First-principles data

SCAN+rVV10 run on Cu3Ge (I4/mmm) finished: density of states within about 0.2 eV of the Fermi level = 0.240 states/eV per atom, mean Fermi velocity = 9.053 10⁵ m/s, energy relative to the Pm-3m structure = -0.36 meV/atom
r²SCAN run on rhombohedral B2CaGeO6 (R-3, no. 148) finished: formation energy = -2.63 eV/atom
optPBE-vdW run on rhombohedral Cl6LuRb3 (R-3, no. 148) finished: mean electron effective mass = 0.47 m_e
HSE06+D3 run on orthorhombic C2CuN3 (Cmcm, no. 63), (001) plane strained biaxially by +1% (remark: without LO-TO splitting) finished: highest zone-center phonon frequency = 2493 cm-1; vs measured: unstrained C2CuN3 (Cmcm): highest zone-centre phonon = 2294 cm⁻¹ (powder, Raman and infrared spectroscopy)
r²SCAN run on Cs2PbCl2At2 (I4/mmm), at 1.5 GPa finished: lowest optical phonon at the zone centre (negative if imaginary) = 23.19 cm⁻¹, mean electronic relative permittivity = 3.943, long-wavelength refractive index (mean over directions) = 1.986
LDA run on Nb2Si (P63/mmc) finished: volume = 15.5 Å³/atom
SCAN run on cubic N2NaP (Fd-3m, no. 227) finished: theoretical smallest direct gap = 0.848 eV
mBEEF run on ZrSi3C4 (P-4m2) finished: formation energy = -0.16 eV/atom
HSE06+D3(BJ) run on monoclinic Al4GaInTe6 (Cm, no. 8) finished: theoretical band gap = 1.72 eV
PET-MAD-S 1.6+D3(BJ) (machine-learned potential) run on PoO2 (Fm-3m), +2% biaxial strain in the (001) plane finished: volume = 13.8 Å³/atom; vs measured: unstrained PoO2 (Fm-3m): volume = 14.93 Å³/atom (diffraction)
rVV10 run on tetragonal ordered YOBr0.5I0.5 (P4mm, no. 99) finished: shear modulus (Hill average) = 25.16 GPa, Young's modulus (Hill average) = 62.22 GPa, elastic constant C11 = 135.1 GPa, elastic constant C12 = 33.04 GPa, elastic constant C13 = 17.65 GPa
SevenNet-0 (machine-learned potential) run on monoclinic Ge3PbSi3Sn (Pm, no. 6) finished: transverse speed of sound in a polycrystal = 1.706 km/s, elastic Debye temperature = 193.3 K
HSE run on tetragonal AlRe2 (I4/mmm, no. 139) finished: theoretical band gap = 0.00 eV
r²SCAN run on orthorhombic Au3MnNb3Ti3Zr2 (Cmm2, no. 35) finished: mean distance from Zr to its 14 nearest neighbours = 3.074 Å
HSE06+D3(BJ) run on rhombohedral BiGeTe3 (R-3, no. 148), uniaxial [1-100] strain of +4.5% finished: theoretical band gap = 0.46 eV
TASK run on monoclinic ordered HgMo0.5W0.5O4 (C2, no. 5) finished: theoretical band gap = 3.01 eV
r²SCAN run on SnSi3CGe3 (R3m) (remark: without LO-TO splitting) finished: highest zone-center phonon frequency = 729 cm-1
LDA run on monoclinic ordered MgZnSn0.5Ge0.5O4 (C2/m, no. 12) (remark: doubtful: it includes the strain energy of another functional's geometry) finished: formation energy = -2.27 eV/atom
HSE run on orthorhombic AuNb4 (Fmmm, no. 69) finished: volume = 17.6 Å³/atom
QSGW run on monoclinic AlGaS2Se (Cm, no. 8) finished: theoretical smallest direct gap = 4.041 eV
r²SCAN run on LiRhSe2 (R3m) finished: volume = 19.8 Å³/atom
GGA-PBEsol run on rhombohedral ordered Ga0.25Al0.75P0.25Sb0.75 (R3m, no. 160) finished: volume = 26.9 Å³/atom
rVV10 run on monoclinic AlBiSe (P2_1/m, no. 11) (remark: without LO-TO splitting) finished: highest zone-center phonon frequency = 365 cm-1
HSE run on rhombohedral InMgSrZn (R3m, no. 160), using the SrMgAgZn cell parameters finished: theoretical band gap = 0.00 eV
SevenNet-0 (machine-learned potential) run on inverse spinel Fe3O4, uniaxial [001] strain of -3% finished: lowest optical phonon at the zone centre (negative if imaginary) = -425.3 cm⁻¹
PET-OMAD-S (machine-learned potential) run on hexagonal ordered InGa0.5Al0.5O3 (P-6m2, no. 187), (0001) plane strained biaxially by +0.8% finished: mean lattice thermal conductivity at 300 K = 17.65 W/(m K), lattice thermal conductivity across the c axis at 300 K = 18.73 W/(m K), lattice thermal conductivity along the c axis at 300 K = 15.49 W/(m K), mean lattice thermal conductivity at 300 K with a single isotope of each element = 17.71 W/(m K)
r²SCAN run on Ba2Fe2OS2F2 (I4/mmm) finished: volume = 18.0 Å³/atom; vs measured: volume = 18.03 Å³/atom (diffraction)
r²SCAN run on orthorhombic AgAu4Sn3 (Pmm2, no. 25), uniaxial [001] strain of +1% finished: density of states within about 0.2 eV of the Fermi level = 0.370 states/eV per atom, energy relative to the unstrained cell = 0.184 meV/atom, uniaxial stress, positive in tension = 0.202 GPa
GGA-PBEsol run on tetragonal CdOSZn (P4/nmm, no. 129) (remark: without LO-TO splitting) finished: highest zone-center phonon frequency = 573 cm-1
rVV10 run on rhombohedral S2SeTe3Zr3 (R3, no. 146) (remark: without LO-TO splitting) finished: highest zone-center phonon frequency = 276 cm-1
GGA-PBEsol run on Zr3HfZn4 (P4/mmm) (remark: doubtful) finished: resistivity from phonons at 300 K (in the basal plane) = 29.99 μΩ cm, resistivity from phonons at 300 K (along c) = 38.35 μΩ cm, electron-phonon coupling constant λ = 0.089, electrons' mean free path at 300 K = 17.67 nm
HSE run on cubic InTa3 (Pm-3n, no. 223), under 6 GPa pressure (remark: without LO-TO splitting) finished: highest zone-center phonon frequency = 226 cm-1